DFT results

compound; symmetry; system; functional; result; lab value
VNbTa2N4; P-6m2; C substituting for N (next to 3 Ta and 3 V), 1 in 16; r2SCAN; "unit-cell edge length a 2.909 Å; lattice constant c 11.27 Å; doped-site bond distance d_avg, averaged over the 6 nearest neighbours 2.165 Å; lattice volume change on a per-atom basis 0.342 %"; -
WPd2; Immm; -; r2SCAN; "unit-cell edge length a 2.753 Å; b lattice parameter 3.938 Å; lattice constant c 8.206 Å; ρ 14.81 g/cm³; average nearest-neighbor distance 2.723 Å; minimum atomic pair distance r_min 2.710 Å"; -
GaPt2Mg; Fmmm; -; r2SCAN; "unit-cell edge length a 5.734 Å; b lattice parameter 5.739 Å; lattice constant c 7.259 Å; ρ 13.46 g/cm³; average nearest-neighbor distance 2.722 Å; average bond length from Mg to its 12 closest atoms 2.770 Å"; -
stannite-type SnHgCu2Te4; -; -; r2SCAN; "unit-cell edge length a 6.264 Å; lattice constant c 12.35 Å"; a = 6.19 Å
ordered In0.25Ga0.75Sb; Pm; -; r2SCAN; "unit-cell edge length a 7.252 Å; b lattice parameter 4.393 Å; lattice constant c 7.628 Å"; -
W2TaHfC4; P-1; -; r2SCAN; "unit-cell edge length a 3.138 Å; b lattice parameter 5.431 Å; lattice constant c 5.491 Å; ρ 14.56 g/cm³; average nearest-neighbor distance 2.182 Å; average bond length from Hf to its 6 closest atoms 2.262 Å"; -
AuFe3O; Cmcm; N substituting for O, 1 in 6; r2SCAN; "unit-cell edge length a 2.790 Å; b lattice parameter 10.22 Å; lattice constant c 8.734 Å; doped-site bond distance d_avg, averaged over the 6 nearest neighbours 2.021 Å; lattice volume change on a per-atom basis -0.095 %"; -
VBaAsO6; P312; -; r2SCAN; "unit-cell edge length a 4.983 Å; lattice constant c 5.750 Å"; -